{"formula": "BiSbSe2Te", "case": "sheet, +2% biaxial strain in its plane", "xc": "optB86b-vdW", "IP [eV]": 5.89}
{"formula": "HfSiC2", "sg": "R3m", "xc": "GW (G₀W₀@PBE)", "calculated direct band gap [eV]": 1.725}
{"formula": "6H-zinc selenide", "sg": "P63mc", "case": "uniaxial strain ∥ [1-100]: -1.5%", "xc": "RPBE", "calculated energy gap [eV]": 1.50, "lab value": "unstrained ZnSe (cubic, F-43m): band gap 2.6 eV"}
{"formula": "manganese telluride", "sg": "P63/mmc", "xc": "SCAN", "remark": "not the ground state; doubtful: it relaxed to a cell whose proportions differ from the given one's by over 8%", "electronic DOS in a window of about ±0.2 eV centered on the Fermi energy [states/eV per atom]": 0.247, "average band velocity magnitude at EF [10⁵ m/s]": 3.757, "spin polarisation of the electronic states near the Fermi level [%]": 3.98, "largest local spin magnetic moment μ_spin [Bohr magnetons]": 4.448, "lab value": "MnTe (NiAs type, P63/mmc): ordered moment 5 μB (for Mn)"}
{"formula": "ordered Na1.5Li1.5As", "sg": "P3m1", "xc": "GGA-PBE", "bulk modulus K [GPa]": 27}
{"formula": "GeSi14C", "sg": "P3m1", "xc": "PET-OMat-S (machine-learned potential)", "elastic constant C44 [GPa]": 50.43, "Poisson's ratio (Hill)": 0.233, "empirically predicted hardness HV [GPa]": 8.626, "speed of sound (longitudinal, polycrystalline) [km/s]": 7.994, "isotropic aggregate VS [km/s]": 4.719, "ΘD (elastic) [K]": 580.0}
{"formula": "ordered Mg0.5Zn0.5O", "sg": "P3m1", "case": "under biaxial strain of +3% in the (0001) plane", "xc": "GGA-PBE", "ΔE vs. the undeformed cell [meV atom⁻¹]": 11.46, "average of the two in-plane principal stresses (tension taken as positive) [GPa]": 4.957}
{"formula": "Fe3Si", "sg": "Pm-3m", "xc": "revTPSS", "magnetic moment [μB per atom]": 1.57, "lab value": "Fe3Si (D0_3, Fm-3m): saturation moment per atom 1.27 μB (6.5 K, bulk, prepared at 800 C)"}
{"formula": "TiHfC2", "sg": "P3m1", "xc": "GGA-PBEsol", "V/N [A^3/atom]": 13.3}
{"formula": "Ga4Ni5Ge", "sg": "Cmcm", "xc": "GGA-PBE", "unit-cell edge length a [Å]": 3.950, "unit cell dimension b [Å]": 12.09, "cell parameter along the c axis [Å]": 11.07}
{"formula": "ordered Al1.5Ga0.5O3", "sg": "R3", "xc": "GGA-PBEsol", "calculated energy gap [eV]": 4.51, "lab value": "Al1.5Ga0.5O3 (alloy, R-3c): band gap 7.88 eV (film, XPS energy-loss onset)"}
{"formula": "α-titanium", "xc": "GGA-PBEsol", "electronic DOS in a window of about ±0.2 eV centered on the Fermi energy [states/eV per atom]": 1.016}